First-principles data

zinc chromite [Fd-3m, no. 227], r2SCAN+U relaxed structure
functional: r²SCAN0
calculated least direct gap: 6.11 eV

Ga4SnSe7 [Pc], on the r2SCAN+rVV10 structure
functional: PBEsol-1/2
calculated least direct gap: 2.45 eV
measured: band gap = 2.55 eV

A15-type V3Ge
functional: HSEsol
spin moment of V: 1.29 μB

BGSe [Pc, no. 7]
functional: rev-vdW-DF2
lattice constant a: 7.691 Å
lattice constant b: 6.564 Å
lattice constant c: 14.770 Å
cell angle β: 121.14 degrees
measured: a = 7.625, b = 6.511, c = 14.702 Å (X-ray diffraction, on the paper's own axes)

chalcopyrite CuGaSe2 [I-42d]
functional: HSEsol
isotropic shear modulus: 32.9 GPa
isotropic Young's modulus: 85.8 GPa
isotropic Poisson's ratio: 0.305
elastic constant C11: 100 GPa
elastic constant C12: 58.5 GPa
elastic constant C13: 60.1 GPa

portlandite hydrated lime
functional: PET-OMATPES (a learned potential that was trained on r²SCAN), at its own relaxed structure and not DFT's
volume: 10.7 Å³ per atom
measured: volume = 10.96 Å³/atom (diffraction)

La4Cu6MnS10 [P-1, no. 2]
functional: LAK
spin moment of Mn: 4.42 μB

spinel cobalt(II) chromite [Fd-3m, no. 227]
functional: DFT-r2SCAN
spin moment of Co: 2.40 μB

Sr3Cu2Sc2O5S2 [I4/mmm, no. 139], single point on the r2SCAN geometry
functional: PBE0
calculated band gap: 3.80 eV
measured: band gap = 3.1 eV

C14 ScOs2
functional: SCAN
lattice constant a: 5.153 Å
lattice constant c: 8.430 Å
measured: a = 5.179, c = 8.484 Å (hexagonal Laves C14, MgZn2-type, 300 K, powder XRD)

Ba2GdNbO6 [I4/m]
functional: r²SCAN+rVV10
lattice constant a: 5.970 Å
lattice constant c: 8.540 Å
measured: a = 5.999, c = 8.52 Å (diffraction)

USi3 [Pm-3m]
functional: vdW-DF-cx
spin moment of U: 0.00 μB

L21 Cu2MnIn
functional: PBE0
volume: 15.3 Å³ per atom
measured: volume = 15.02 Å³/atom (diffraction)

rubidium tetrachloroaurate(III) [C2/c, no. 15], r2SCAN+rVV10 optimized structure
functional: TASK
calculated least direct gap: 2.32 eV

B1 zirconium monocarbide
functional: PET-OMat, Reuss's bound at 300 K, on a structure that the potential relaxed and DFT didn't
bulk modulus: 207 GPa
measured: bulk modulus = 206 GPa (298 K)

cubic barium difluoride [Fm-3m, no. 225]
functional: revTPSS
bulk modulus: 56 GPa
measured: bulk modulus = 57 GPa

Co2Si [Pnma]
functional: revPBE
spin moment of Co: 0.56 μB

cubic tin monotelluride
functional: optB86b-vdW
formation energy: -0.30 eV per atom
measured: formation enthalpy = -60.7 kJ/mol (298 K)

Co3Sn2S2 [R-3m]
functional: DFT-r2SCAN
spin moment of Co: 0.44 μB
measured: ordered moment = 0.32 μB (rhombohedral shandite-type, kagome Co layers, single crystal, for Co, 2 K, bulk magnetization)

Ni2VGa [Fm-3m]
functional: B3LYP
lattice constant a: 5.815 Å
measured: a = 5.806 Å (diffraction)

monoclinic double perovskite Sr2YbNbO6
functional: HSE06+D3
static dielectric constant: 27.6
measured: static permittivity = 31 (ceramic, microwave frequency)

cubic potassium manganese trifluoride
functional: DFT-HSE06
calculated least direct gap: 5.20 eV

Y3Fe5O12 garnet
functional: HSE06+D3
volume: 11.6 Å³ per atom
measured: volume = 11.79 Å³/atom (diffraction)

V2AlC MAX phase [P63/mmc]
functional: vdW-DF-cx
longitudinal speed of sound: 8.58 km/s
transverse speed of sound: 5.27 km/s
Debye temperature: 761 K
measured: longitudinal speed of sound = 7.989 km/s (polycrystal, ultrasonic speeds of sound), transverse speed of sound = 4.91 km/s (by ultrasonic pulse echo, on a polycrystal), Debye temperature = 658 K (polycrystal, calorimetric, low-temperature heat capacity)